DFT results

When unstrained AlN (wurtzite, P63mc) is measured, the refractive index is 2.15 (300 K, infrared).
Task: estimate the G0W0+BSE result for aluminium nitride (AlN) (#225) (-1% biaxial strain in the (110) plane).
Answer: n at 589 nm including e–h interaction 2.343

As measured, ZrO2 (tetragonal, P42/nmc) has a refractive index of 2.05 (film, visible region, approximate).
Q: What does HSE06+BSE give for ZrO2 (P42/nmc) (+1.5% shear strain between [100] and [001])?
A: The n at 589 nm including e–h interaction is 2.337.

Task: estimate the G0W0+BSE result for Cd2O6SbY (#146) (on the lattice of Cd2YBiO6).
Answer: n at 589 nm including e–h interaction 2.130

Q: What does HSE06+BSE give for Ba2HFI2 (P-4m2) (-0.8% uniaxial strain along [110])?
A: The n at 589 nm including e–h interaction is 2.256.

Task: estimate the HSE06+BSE result for N4Sc2SnZn (#82).
Answer: n at 589 nm including e–h interaction 2.593

When unstrained MgO (periclase, Fm-3m) is measured, the refractive index is 1.73 (single crystal, visible).
Q: What does HSE06+BSE give for magnesium monoxide (MgO) (#186) (on the lattice of ZnO)?
A: The n at 589 nm including e–h interaction is 1.790.

Experimentally, HfO2 (monoclinic, P21/c) has a refractive index of 2.03 (film, at 550 nm, spectroscopic ellipsometry).
Q: What does HSE06+BSE give for monoclinic hafnium(IV) oxide?
A: The n at 589 nm including e–h interaction is 2.226.

Q: What does HSE06+BSE give for At3CsRb2 (#164) (+0.5% biaxial strain in the (0001) plane)?
A: The n at 589 nm including e–h interaction is 2.054.

Q: What does HSE06+BSE give for HfO4Zn2 (#12)?
A: The n at 589 nm including e–h interaction is 2.014.

Q: What does HSE06+BSE give for ordered Cs0.5Rb0.5NaS (#99)?
A: The n at 589 nm including e–h interaction is 2.253.

Q: What does HSE06+BSE give for ordered Sn0.5Si0.5O2 (#65) (+3% biaxial strain in the (010) plane)?
A: The n at 589 nm including e–h interaction is 2.033.

Task: estimate the HSE06+BSE result for Mg2NF (I41/amd).
Answer: n at 589 nm including e–h interaction 2.005

Q: What does HSE06+BSE give for BrCd2ClCs2F4 (#107) (on the lattice of Rb2Cd2F4BrCl)?
A: The n at 589 nm including e–h interaction is 1.774.

Experiment gives unstrained SrAl2O4 (P21) a refractive index of 1.649 (at 589 nm, least principal value).
Task: estimate the HSE06+BSE result for strontium monoaluminate (SrAl2O4) (#5) (+0.75% biaxial strain in the (010) plane).
Answer: n at 589 nm including e–h interaction 1.758

Experimentally, SiC (phase not stated) has a refractive index of 2.68 (average index).
Task: estimate the HSE06+BSE result for 10H-carborundum (#156).
Answer: n at 589 nm including e–h interaction 2.643

Task: estimate the HSE06+BSE result for AlGaO4Zn (#74).
Answer: n at 589 nm including e–h interaction 1.930